DFT results

At the r²SCAN+rVV10 level, ordered Mg₀.₂₅Hg₀.₇₅S (P-43m) shows an ionisation energy of a hydrogen-like donor of 5.5 meV, a hydrogenic donor radius of 78.6 Å and an ε_static (point-charge screening) of 16.7.
According to r²SCAN+rVV10, the (-111) surface of Ag₈Hg₃NbSe₁₆Sn₄ (P1) (remark: perhaps lowered by a distortion) has a surface energy per unit area of 0.27 J/m^2.
At the DFT-r2SCAN level, the (110) surface of Mo₈Ti (I4/mmm) (remark: on the Mo side of (110), with the saddle 0.39 eV below the gas) shows an energy barrier for dissociating gaseous H₂ on the surface (r²SCAN) of 0 eV.
According to DFT-r2SCAN, hexagonal GeO₂ has an atomic volume of 13.6 A^3/atom. In the lab, GeO2 (P3221) shows a volume of 13.53 Å³/atom (diffraction).